DFT results

| Compound | Space group | Theory | Remark | Heat of formation [eV per atom] | experimental value |
|---|---|---|---|---|---|
| hexagonal Ti₄GeC₂P | P6̄m2 | r2SCAN | - | -1.05 | - |
| monoclinic InGaAlAs₃ | Cm | PET-OMAD-S+D3(BJ) (machine-learned potential) | - | -0.24 | - |
| orthorhombic Sr₅CaGeO₈ | Immm | r2SCAN | - | -2.75 | - |
| monoclinic Gd₃Rb₂TlS₆ | C2/m | PET-OMat-S (machine-learned potential) | - | -1.75 | - |
| monoclinic AuAsO₄ | C2/c | rVV10 | doubtful: it relaxed to a cell whose proportions differ from the given one's by over 8% | -0.78 | - |
| tetragonal RuIrGe₂ | P4/mmm | PBEsol | - | -0.14 | - |
| monoclinic Nb₃C₂ | C2/m | optB86b-vdW | doubtful: it includes the strain energy of another functional's geometry | -0.64 | - |
| tetragonal CaNiZnAl₂ | I4mm | r2SCAN | - | -0.37 | - |
| TiIrZnCu | F-43m | RPA@r²SCAN | - | -0.28 | - |
| orthorhombic ordered In₀.₈Ga₀.₂As | Imm2 | r2SCAN | - | -0.39 | - |
| tetragonal BaAgSi₃ | I4mm | r2SCAN | - | -0.20 | - |
| alpha-MgCl2 | R-3m | LDA | - | -2.21 | formation enthalpy = -641.7 kJ/mol (298 K, reviewed thermochemical data) |
| VRh3 | P63/mmc | MACE-MPA-0 (machine-learned potential) | - | -0.39 | - |
| tetragonal Cu₃Pt | I4/mmm | PET-OMat-S (machine-learned potential) | - | -0.13 | Cu3Pt (Pm-3m): formation enthalpy = -43.2 kJ/mol |
| AlCoB | P4/nmm | MS-PBEl | doubtful: it includes the strain energy of another functional's geometry | -0.28 | - |
| orthorhombic LaInSe₂ | Pmn2₁ | r2SCAN | - | -1.58 | - |